Formula; Space group; Method; Volume per atom [Å3/atom]; expt.
Ag5CdBeAl5Te12; C2; HSEsol; 29.3; -
Mg5Ta3N8; R-3m; DFT (r2SCAN); 10.4; -
Zn8Ge3SiO16; P-4m2; DFT (r2SCAN); 10.2; -
BeO₃Si; #72; hybrid DFT (HSE06); 10.6; -
Mg26O25; R-3; DFT (r2SCAN); 9.5; -
NaGa5S8; P-42m; r²SCAN+rVV10; 22.7; -
Ga₂Hf₂Ru₅; #156; DFT (r2SCAN); 15.0; -
As₂Os₃S₄; #14; r²SCANh; 16.1; -
BiNb₆Te; #200; DFT (r2SCAN); 18.7; -
C₆Hf₇Ta₂Te₃; #193; DFT (r2SCAN); 15.4; -
magnesium tungsten oxide; #5; DFT-PBEsol; 12.4; MgWO4 (P2/c): volume 10.98 Å³/atom (diffraction)
BaPdS₂; #63; r²SCAN+rVV10; 25.3; -
Mg2C3; Pnnm; r²SCAN+rVV10; 12.4; -
GaO₆Pt₂; #136; DFT-PBEsol; 10.5; -
NdYBI2Br6; C2; DFT (r2SCAN); 42.2; -
ordered Cs₂Hf₀.₅Ti₀.₅As₂; #23; r²SCAN+rVV10; 37.8; -
F₂MoO₄Sn; #11; r²SCAN+rVV10; 12.2; -
CuK₃O₃₂Pd₂₄Pr₄; #44; DFT-PBEsol; 12.2; -
BaK₂O₁₆P₄V₂; #2; r²SCAN+U; 13.9; -
S₂₄Sc₄Zr₉; #164; r²SCAN+rVV10; 22.6; -
Ga₂GeZr; #63; DFT (r2SCAN); 17.7; -
osmium sesquisilicide; #60; DFT (r2SCAN); 14.0; volume 13.74 Å³/atom (diffraction)
BeSnAs2; Pna21; DFT (r2SCAN); 22.2; -
C₃TaZr₂; #71; DFT (r2SCAN); 12.3; -